Computed values

Formula	Space group	System	experiment	Theory	Remark	Result
Pb2SbNbO6	Pmm2	-	-	r²SCAN	-	N(E) within ~0.2 eV of EF 0.214 states/eV per atom
NaHg2	Fd-3m	-	NaHg2 (hexagonal, P6/mmm): band gap = 0 eV (a metal, no gap)	r²SCAN	-	calculated electronic band gap 0.0 eV
CdAs	Fm-3m	-	-	GGA-PBE	-	N(E) within ~0.2 eV of EF 0.576 states/eV per atom; average vF 8.808 10⁵ m/s; Hill-averaged shear modulus GH 15.69 GPa; isotropic Young's modulus in the Voigt–Reuss–Hill (VRH) scheme 43.39 GPa; E − E(Pbca) 196.1 meV per atom
NaCrSe2	C2/m	-	-	GGA-PBE	not the ground state	D_calc 4.607 g/cm^3; mean nearest-neighbor separation 2.674 Å; lattice parameter a 6.457 Å; b-axis length 3.771 Å; c 7.237 Å; conventional unit-cell parameter β 107.7 °
cubic CaVO3	-	pressure: 9 GPa	-	r²SCAN	-	N(E) within ~0.2 eV of EF 0.299 states/eV per atom; near-EF spin polarization 34.75 %
MgZnAs2O7	C2	C2 ordering, 33% unlike pairs	-	PBEsol+D3	-	electron band mass 0.34 m_e
chalcopyrite CuInSe2	I-42d	-3% uniaxial strain along [001]	unstrained CuInSe2 (I-42d): highest zone-centre phonon = 212 cm⁻¹ (unpolarised far-infrared reflectivity)	MACE-MPA-0+D3(BJ) (machine-learned potential)	without LO-TO splitting	highest optical phonon frequency at Γ 214 cm-1
GaBNSb	R3m	pressure: 12 GPa	-	GGA-PBEsol	-	volume change -8.693 %
SnSiO4	Cmmm	-	-	HSE06@PBE	-	calculated electronic band gap 4.0 eV
HfO2	P4_2/nmc	(001)-plane biaxial strain: +1.5%	-	PET-OMAD-S (machine-learned potential)	-	lowest Γ-point phonon frequency excluding acoustic modes (imaginary reported as negative) 60.87 cm-1
Ge3Si3N8	Imm2	-	-	GGA-PBEsol	-	V/N 9 Å³ per atom
TaNbP2	P-3m1	-	-	SevenNet-0 (machine-learned potential)	-	V/N 16 Å³ per atom
Pb2SnTiO6	R3m	-	-	DFT-LDA	doubtful: it includes the strain energy of another functional's geometry	E_form -2.1 eV per atom
GaAlP2	P3m1	-3% [11-20] uniaxial strain	-	GGA-PBEsol	-	lowest Γ-point phonon frequency excluding acoustic modes (imaginary reported as negative) 84.34 cm-1; relative permittivity εr (electronic contribution, averaged over directions) 9.441; orientationally averaged refractive index in the long-wavelength limit 3.073
SrCaAsCl	Pmmm	-	-	rev-vdW-DF2	-	E_form -1.7 eV per atom
In2GaAlP4	Cm	(001)-plane biaxial strain: -3%	-	r²SCAN	-	lattice parameter a 12.91 Å; b-axis length 3.889 Å; c 7.120 Å; D_calc 4.230 g/cm^3; mean nearest-neighbor separation 2.382 Å; shortest bond length from Ga to its first coordination sphere 2.338 Å
Sr2ZrNbO6	P4/mmm	-	-	SevenNet-l3i5 (machine-learned potential)	-	Hill-averaged shear modulus GH 66.84 GPa; isotropic Young's modulus in the Voigt–Reuss–Hill (VRH) scheme 175.9 GPa; C11 244.7 GPa; C12 150.4 GPa; C13 83.43 GPa; C33 312.0 GPa
GeSi3O8	P3	(0001)-plane biaxial strain: +2.4%	-	AM05	-	V/N 16 Å³ per atom
Fe8Co5Ni3	P2/m	(001)-plane biaxial strain: -0.8%	-	EAM (force field)	doubtful: it relaxed to a cell whose proportions differ from the given one's by over 8%	V/N 11 Å³ per atom
AgCrZrS4	P2/m	-	-	GGA-PBE	-	magnetic moment 0.4 Bohr magnetons per atom
MgBr2	P6_3/mmc	-	-	GGA-PBEsol	-	V/N 31 Å³ per atom
Na2ZnHfO4	C2/m	-	-	r²SCAN	without LO-TO splitting	highest optical phonon frequency at Γ 619 cm-1
Zr3Mo3C2N4	P-3m1	-	-	r²SCAN	-	N(E) within ~0.4 eV of EF 0.451 states/eV per atom
Mg3Zn2O5	R-3m	pressure: 8 GPa	-	GGA-PBEsol	-	hole eff. mass (directional harmonic avg.) 1.137 m_e